Crystal	Symmetry	Case	Theory	Remark	Result	experimental value
tetragonal ordered In$_{0.25}$Sc$_{0.5}$Al$_{0.25}$N	I$\bar{4}$m2, tetragonal	-	PET-MAD-S 1.6 (machine-learned potential)	-	V/N 11.0 Å³/atom	-
Ge5SSeTe3	Cm	+3% uniaxial strain along [010], other dimensions held	HSEsol	-	calculated minimum direct energy gap 0.997 eV	-
rhombohedral ordered AlP$_{0.5}$As$_{0.5}$	R3m, rhombohedral	-	DFT-PBE	-	calculated band gap 1.38 eV	-
AlPN2	C2/m	-	rev-vdW-DF2	-	⟨d⟩ from the P site to its 3 NNs 1.724 angstrom	-
cubic Ni-Zn-Cu compound Ni$_{2}$ZnCu	Fm$\bar{3}$m, cubic	-	DFT-r2SCAN	doubtful	N(E) within ~0.2 eV of E$_{F}$ 0.250 states/eV per atom	-
TiIn	P4/mmm	-	DFT-r2SCAN	-	min. optical phonon freq. at Γ (imag. as negative) 170.9 cm⁻¹	-
monoclinic ordered In$_{0.5}$Ga$_{0.5}$Sb	Cm, monoclinic	-	AM05	doubtful	mean Fermi velocity ⟨v$_{F}$⟩ 9.175 10⁵ m/s	-
trigonal potassium sodium chloride (K$_{2}$NaCl$_{3}$)	P$\bar{3}$m1, trigonal	(0001) plane strained biaxially by -0.75%	HSE06@PBE	-	calculated minimum direct energy gap 6.490 eV	-
tetragonal ordered Sc$_{0.5}$Al$_{0.5}$N	P4/mmm, tetragonal	-	DFT-PBE	without LO-TO splitting	ω$_{max}$(Γ) 619 cm⁻¹	-
CuO	P42/mmc	-1.5% biaxial strain in the (001) plane	DFT-PBE	doubtful	direction-averaged in-plane stress σ$_{ip}$ (positive for tension) -3.137 GPa	-
tetragonal ordered BaZr$_{0.5}$Hf$_{0.5}$O$_{3}$	P4/mmm, tetragonal	-	DFT-PBE	-	ΔE$_{f}$ -3.34 eV per atom	-
rhombohedral N2 Si1 Zn1	R3m, rhombohedral	under an applied pressure of 3 GPa	PBE+D3(BJ)	doubtful	⟨ε$_{∞}$⟩ 5.892	-
rhombohedral Li-Y-Pd-Mg compound LiY$_{3}$Pd$_{2}$Mg$_{2}$	R$\bar{3}$m, rhombohedral	-	PET-OMat-S (machine-learned potential)	-	min. optical phonon freq. at Γ (imag. as negative) 61.70 cm⁻¹	-
Hf2ZrSiO8	Amm2	on the lattice of Hf2ZrTiO8	PBEsol+U	-	calculated band gap 3.09 eV	-
B2 CoGa	-	-	DFT (LDA)	-	ΔE$_{f}$ -0.31 eV per atom	formation enthalpy -71 kJ/mol, or -0.37 eV/atom (B2)
Ti$_{2}$CSn MAX phase	-	(0001) plane strained biaxially by -0.8%	DFT-PBEsol	-	N(E) within ~0.2 eV of E$_{F}$ 0.459 states/eV per atom; strain energy 1.968 meV per atom; direction-averaged in-plane stress σ$_{ip}$ (positive for tension) -2.671 GPa	-
orthorhombic ordered In$_{0.5}$Al$_{0.25}$Ga$_{0.25}$As$_{0.75}$Sb$_{0.25}$	Amm2, orthorhombic	Amm2-type order, 50% pairs of dissimilar atoms	DFT-PBEsol	-	E − E(Pmm2 ordering) 8.322 meV per atom	-
orthorhombic W-Ir-Pt compound W$_{6}$Ir$_{5}$Pt	Pmm2, orthorhombic	under an applied pressure of 2.5 GPa	revTPSS	-	N(E) within ~0.4 eV of E$_{F}$ 0.565 states/eV per atom	-
wurtzite BAs	P63mc	-	PET-MAD-S 1.6 (machine-learned potential)	-	V/N 13.7 Å³/atom	BAs (F-43m): volume 13.63 Å³/atom (diffraction)
Mg2B	P42/mnm	-	PET-MAD-S 1.6 (machine-learned potential)	-	shear modulus (VRH average) 31.47 GPa; VRH Young's modulus 80.00 GPa	-
Ba2YNbO6	Fm-3m	+0.75% biaxial strain in the (001) plane	DFT-r2SCAN	doubtful	directionally averaged hole effective mass (harmonic mean) 1.463 m_0	-
cubic Lu-Zr-Pt compound LuZrPt$_{4}$	F$\bar{4}$3m, cubic	-	DFT-PBEsol	-	N(E) within ~0.2 eV of E$_{F}$ 0.656 states/eV per atom	-
cinnabar-type CdTe	-	using the HgTe cell parameters	DFT-PBE	-	mean nearest-neighbour distance 2.934 angstrom; ⟨d⟩ from the Cd site to its 2 NNs 2.934 angstrom	-
orthorhombic tungsten rhenium oxide (W$_{2}$ReO$_{9}$)	Cmmm, orthorhombic	+1.5% [100] uniaxial strain, lateral dimensions fixed	DFT (LDA)	-	strain energy 4.189 meV per atom; uniaxial stress (+ tensile, − compressive) 6.604 GPa	-